* C4H10Se (P1): PET-OMat-S+D3(BJ) (machine-learned potential) mean atomic volume 9.5 Å³ per atom
* beta-zinc pyrovanadate (C2/m), -4.5% isotropic strain within the (001) plane: hybrid DFT (HSE06) mean atomic volume 11.9 Å³ per atom [observed: unstrained Zn2V2O7 (C2/m): volume 12.71 Å³/atom (diffraction)]
* Y6Cu2ZnAg3 (I4mm): hybrid DFT (HSE06) mean atomic volume 23.1 Å³ per atom
* In4NP2As (P3m1): PET-OMAD-S (machine-learned potential) mean atomic volume 23.4 Å³ per atom
* I2Br (C2), +1% uniaxial strain parallel to [100]: r2SCAN+D3(BJ) mean atomic volume 40.7 Å³ per atom
* Cr2S2ClI (Pmm2): r2SCAN+rVV10 mean atomic volume 22.8 Å³ per atom
* In4NSb3 (R3m), pressure: 4.5 GPa: MACE-MPA-0 (machine-learned potential) mean atomic volume 28.1 Å³ per atom
* RhCo6 (C2/m), +1% isotropic strain within the (001) plane: DFT (PBEsol) mean atomic volume 11.1 Å³ per atom
* TlBi2 (P6/mmm): DFT (PBEsol) mean atomic volume 30.6 Å³ per atom
* MgScAu4Zn2 (R3m), R3m chemical order, 50% hetero-pairs: DFT (PBEsol) mean atomic volume 16.7 Å³ per atom
* wurtzite MgTe (P63mc): DFT (r2SCAN) mean atomic volume 33.7 Å³ per atom [observed: volume 33.00 Å³/atom (diffraction)]
* Au2Mg (P6_3/mmc): SevenNet-l3i5 (machine-learned potential) mean atomic volume 18.0 Å³ per atom
* Ga3B2As5 (Imm2): PET-OMAD-S (machine-learned potential) mean atomic volume 18.6 Å³ per atom
* ordered Rb0.4Na0.6Br (C2/m): DFT (PBEsol) mean atomic volume 31.9 Å³ per atom
* ordered SnS0.2Te0.8 (R3m): SevenNet-l3i5 (machine-learned potential) mean atomic volume 31.4 Å³ per atom
* tungstia (Pbcn), pressure: 12 GPa: r2SCAN+SOC mean atomic volume 11.7 Å³ per atom [observed: WO3 (P21/c) at ambient pressure: volume 13.24 Å³/atom (diffraction)]
* CsPtF6 (R-3m), -1% uniaxial strain parallel to [1-100]: DFT (r2SCAN) mean atomic volume 18.0 Å³ per atom
* Hf3Pd2Pb3 (P-62m): DFT (PBEsol) mean atomic volume 20.7 Å³ per atom
* BaSr5Au4Zn4As8 (C2/m), pressure: 2 GPa: DFT (r2SCAN) mean atomic volume 23.6 Å³ per atom
* Ga3Al4P6N (R3m): DFT (r2SCAN) mean atomic volume 19.1 Å³ per atom
* NaAlSe2 (P-3m1): hybrid DFT (HSE06) mean atomic volume 20.9 Å³ per atom [observed: NaAlSe2 (C2/c): volume 24.88 Å³/atom (diffraction)]
* ordered Hf0.5Zr0.5Ga (C2), -3% isotropic strain within the (100) plane: DFT (PBEsol) mean atomic volume 17.6 Å³ per atom
* Al8GaSi (P1): DFT (PBEsol) mean atomic volume 16.0 Å³ per atom
* Ca2Pt2Al (Immm), +1.5% uniaxial strain parallel to [001]: BLYP mean atomic volume 22.6 Å³ per atom